Calculated properties

| compound | space group | system | functional | remark | result | experimental value |
|---|---|---|---|---|---|---|
| Ta2W3S9Se | R3m | V_S^0 (site 5 of 9), 45-atom cell, from the pure elements | r²SCAN+rVV10 | - | energy of formation 3.11 eV | - |
| CuHg2AlS4 (copper mercury aluminum sulfide) | I-4 | - | GGA-PBEsol | doubtful: the gap is so narrow that the bands may be inverted | electron band mass 0.05 m_e | - |
| V6Mo | C2/m | (100) surface, 17.8 Å film | GGA-PBEsol | - | surface energy 3.11 J/m² | - |
| hexagonal perovskite Ba5Nb4O15 | - | - | SG4 | - | theoretical largest gap near E_F 2.747 eV; theoretical occupied-unoccupied gap 2.747 eV | optical gap 3.91 eV (at an unstated temperature, from the onset of diffuse reflectance, on a powder) |